Calculated properties

Na3AgIn2 (Fd-3m) by DFT (r2SCAN) => calculated bandgap 0.0 eV
LaPbSn2 (P4/mmm) by DFT (r2SCAN) => heat of formation -0.6 eV per atom
LiThCuAs2 (P3m1) by DFT (r2SCAN) => clamped-ion dielectric permittivity ε(∞) 14.38, minimum optical phonon frequency at q = 0 89 1/cm, highest zone-centre vibrational frequency including the LO shift 438 1/cm
wurtzite-derived ZnSiN2 by DFT (r2SCAN) => effective hole mass m_h* along the direction of largest mass 4.42 m₀, splitting between the top two valence bands at the VBM 0.00 eV, minimum energy separation to the next conduction band for states near the CBM 2.01 eV, minimum splitting between the top two valence bands near the VBM 0.00 eV, energy separation between the CBM and the opposite-spin conduction band edge 0.00 eV, abs(E_v↑ − E_v↓) 0.00 eV
K2TaNbO6 (Pm) by hybrid DFT (HSE06) => calculated bandgap 3.5 eV; vs observed: KTa0.5Nb0.5O3 (alloy): band gap = 3.6 eV
rock-salt LuS (Fm-3m) by phonons alone in r²SCAN, at 300 K => electron mean free path λ at 300 K (r2SCAN) 3.6 nm
SrS2 (I4/mcm) by hybrid DFT (HSE06) => calculated bandgap 2.3 eV; vs observed: SrS2 (C2/c): band gap = 2.47 eV (nanostructure, diffuse reflectance)
NbVO5 (P4/n) by DFT (r2SCAN) => heat of formation -2.7 eV per atom
SbPI6 (R3) by r²SCAN+rVV10, harmonic => minimum optical phonon frequency at q = 0 (r2SCAN, imaginary given as negative) 37 1/cm, frequency of the top phonon branch at Γ at the r2SCAN level, ignoring LO-TO splitting 255 1/cm, lowest cell-doubling phonon frequency (r2SCAN, negative if imaginary) 18 1/cm, max. imag. phonon freq. (r2SCAN, listed as negative, 0 if none) 0 1/cm, highest r2SCAN phonon frequency 280 1/cm, mean vibrational frequency from the r²SCAN functional 94 1/cm
Pd9Al16 (Fm-3m) by r²SCAN, for the best-conducting or the mean polarisation => lowest plasmon energy ħω_p (highest-conductivity or averaged polarization) 2.83 eV
Sr3GeNb2O10 (Cmcm) by r²SCAN, of the electrons alone, at long wavelengths => optical refractive index 2.127, linear birefringence 0.098
t-LaVO4 by DFT (r2SCAN) => heat of formation -3.3 eV per atom
Au2HgAs2 (Cmcm) by r²SCAN+rVV10 => mass density 10.27 g/cm³, cohesive energy per atom 2.89 eV per atom
CuTh2PN2 (P6_3/mmc), temperature: 300 by Boltzmann equation in PET-MAD, on a structure that the potential relaxed and DFT didn't => direction-averaged lattice thermal conductivity at 300 K from the phonon BTE with a machine-learning interatomic potential 6.70 W/m-K, MLIP-BTE lattice thermal conductivity κ_L in the best-conducting direction at 300 K 8.35 W/m-K, min. principal κ_L (300 K, BTE, MLIP) 3.39 W/m-K, ratio of κ_L along the most conductive direction to that along the least conductive at 300 K (Boltzmann transport, ML interatomic potential) 2.46, average isotopically pure lattice thermal conductivity at 300 K (BTE, machine-learning potential) 6.73 W/m-K, average phonon linewidth as a percentage of frequency at 300 K from a BTE calculation with a machine learning potential (MLP) 1.5 %
CaAc2Te3 (Immm) by r²SCAN+rVV10 => magnetic moment 0.0 μ_B/atom
Nd3Th2C4 (Immm) by DFT (r2SCAN) => heat of formation -0.2 eV per atom